Simulation summary

Calculations on Nd2MnO4 (I4/mmm) with r2SCAN (remark: doubtful: it includes the strain energy of another functional's geometry) yield a formation energy of -3.0 eV per atom. With MACE-MPA-0 (machine-learned potential), we obtain for monoclinic Sr2Pd2Zn (C2/c, No. 15) (remark: without LO-TO splitting) a highest zone-center phonon frequency of 158 cm⁻¹. With r2SCAN, we obtain for AgTe2Se (I4/mmm) (-4.5% uniaxial strain along [001], other dimensions held) a density of states within about 0.2 eV of the Fermi level of 0.473 states/eV per atom, a mean Fermi velocity of 7.618 10⁵ m/s and a uniaxial stress, positive in tension of -5.141 GPa. With SevenNet-0 (machine-learned potential), we obtain for rhombohedral CuAl (R-3m, No. 166) an elastic constant C44 of 41.70 GPa, a Poisson's ratio (Hill average) of 0.369, a longitudinal speed of sound in a polycrystal of 5.250 km/s, a transverse speed of sound in a polycrystal of 2.393 km/s and an elastic Debye temperature of 335.4 K. With PBE, we obtain for orthorhombic ZrSi2O6 (C222, No. 21) (under uniaxial strain of +2% in the [100] direction, other dimensions fixed) a calculated band gap of 5.0 eV. With PBEsol, we obtain for monoclinic Co3Ni2Si10 (C2/m, No. 12) ([100] axis strained uniaxially by -1%) a density of states within about 0.4 eV of the Fermi level of 0.219 states/eV per atom, an energy relative to the unstrained cell of 1.008 meV/atom and a uniaxial stress, positive in tension of -2.565 GPa. With PET-MAD-S 1.6 (machine-learned potential), we obtain for rhombohedral AlB4As5 (R3m, No. 160) a lowest optical phonon at the zone centre (negative if imaginary) of 71.44 cm⁻¹. Calculations on fluorite-type cobalt disilicide (Fm-3m, No. 225) ([001], [110] shear strain component = +4.5%) with PBE (remark: without LO-TO splitting) yield a highest zone-center phonon frequency of 342 cm⁻¹. Calculations on orthorhombic YHf2Nb (Pmm2, No. 25) with PET-OMAD-S (machine-learned potential) (remark: without LO-TO splitting) yield a highest zone-center phonon frequency of 160 cm⁻¹. Calculations on hexagonal RuNb2N3 (P-62m, No. 189) with PET-OMAD-S (machine-learned potential) (remark: without LO-TO splitting) yield a highest zone-center phonon frequency of 634 cm⁻¹. Calculations on B1 barium monoselenide (pressure: 0.5 GPa) with GW (G0W0@LDA) yield a calculated smallest direct gap of 3.200 eV. In the lab, BaSe (NaCl structure, Fm-3m) at ambient pressure shows a smallest direct gap of 3.66 eV (2 K, at X). With PBE, we obtain for rhombohedral MgZnO2 (R3m, No. 160) (+1.6% (0001) biaxial strain, out-of-plane dimension fixed) an energy relative to the unstrained cell of 5.639 meV/atom and a mean in-plane stress, positive in tension of 4.377 GPa. Calculations on ideal β-cristobalite GeO2 (Fd-3m) with WC (remark: doubtful) yield a hole mass (harmonic mean over directions) of 1.919 m_e. With HSE06@PBE, we obtain for tetragonal Cs2Sn2Cl3Br3 (P4mm, No. 99) (+1.6% (110) biaxial strain, out-of-plane dimension fixed) a calculated smallest direct gap of 1.366 eV. Experiment gives unstrained CsSnCl1.5Br1.5 (alloy, Pm-3m) a band gap of 2.26 eV (diffuse reflectance). With PBEsol, we obtain for cubic BaCaYTaO6 (F-43m, No. 216) (remark: doubtful) a hole mass (harmonic mean over directions) of 1.366 m_e. With LDA+U, we obtain for rhombohedral LaYCr2O6 (R3, No. 146) (pressure: 5 GPa) a net magnetic moment of 0.0 μB per atom.